DFT results

Sc3BC3 [P4/mmm] / r2SCAN / lattice constant a: 3.338 Å / c-axis length: 7.743 Å / crystallographic density Dx: 3.498 g/cm^3 / average nearest-neighbour interatomic distance: 1.891 Å / min. internuclear distance: 1.453 Å
MgVO3 [Cmcm], point defect Mo_Mg, 16.7% Mo / r2SCAN / lattice constant a: 5.279 Å / lattice parameter b: 10.13 Å / c-axis length: 5.270 Å / average bond length at the dopant site (5 nearest neighbors): 2.024 Å / relative change in mean atomic volume: 1.671 %
KLi6BiO6 [R-3m] / r2SCAN / lattice constant a: 8.394 Å / c-axis length: 7.285 Å [measured: a = 8.416, c = 7.294 Å (experiment)]
Ta4AlGe [I422] / r2SCAN / lattice constant a: 6.287 Å / c-axis length: 5.112 Å / crystallographic density Dx: 13.53 g/cm^3 / average nearest-neighbour interatomic distance: 2.645 Å / min. internuclear distance: 2.556 Å